rhombohedral ordered In0.6Ga0.4P0.4As0.6 (space group R3m) by GGA-PBE -> theoretical band gap 0.00 eV
AgCd2CCl (space group P4/mmm), +2.25% shear strain between [100] and [001] by PW91 -> theoretical band gap 0.68 eV
orthorhombic Zr2N2S (space group Immm) by HSE06@PBE -> theoretical band gap 2.99 eV [measured: Zr2N2S (P63/mmc): optical gap 2.9 eV (film, nanostructure, 99 nm, ellipsometry)]
Zr2TiPdSi4 (space group Pm), -3.6% biaxial strain in the (001) plane by GGA-PBE -> theoretical band gap 0.00 eV
orthorhombic zinc germanium dinitride (space group Pna21) by r²SCAN -> theoretical band gap 2.23 eV [measured: band gap 3.2 eV (powder, diffuse reflectance at room temperature)]
Pt (space group Im-3m) by rSCAN -> theoretical band gap 0.00 eV [measured: Pt (Fm-3m): band gap 0 eV (a metal, no gap)]
tetragonal ordered MgGe0.5Si0.5N2 (space group I-4), at 2.5 GPa by GGA-PBEsol -> theoretical band gap 3.43 eV
MgZn2O3 (space group P3m1) by r2SCAN0 -> theoretical band gap 3.92 eV [measured: MgZn2O3 (alloy, P63mc): band gap 3.99 eV (film, optical transmission)]
1T-SnSe2 (space group P-3m1), -2.25% uniaxial strain along [0001] by DFT-LDA (remark: doubtful: the gap is so narrow that the bands may be crossed or inverted) -> theoretical band gap 0.02 eV [measured: unstrained SnSe2 (CdI2 type, P-3m1): band gap 1.03 eV (single crystal, 77 K, indirect, forbidden transitions, phonon energy ignored, optical absorption edge)]
rhombohedral KCu4As2 (space group R-3m), +3% biaxial strain in the (0001) plane by GGA-PBE -> theoretical band gap 0.00 eV
Ga2AlN3 (space group R3) by HSE03 -> theoretical band gap 3.46 eV [measured: Ga2AlN3 (alloy, P63mc): band gap 4.09 eV (film, photoluminescence peak)]
rhombohedral ordered Cs0.5Li0.5NbO3 (space group R32) by PBE0@PBE -> theoretical band gap 4.06 eV
tetragonal CO2 (carbon dioxide) (space group P42/mnm), at 4.5 GPa by HSE03 -> theoretical band gap 1.68 eV
MoSeTe, sheet by GGA-PBE -> theoretical band gap 1.16 eV
monoclinic SiC3O8 (space group C2) by HSE -> theoretical band gap 8.96 eV
hexagonal CePdAs (space group P63/mmc) by WC -> theoretical band gap 0.00 eV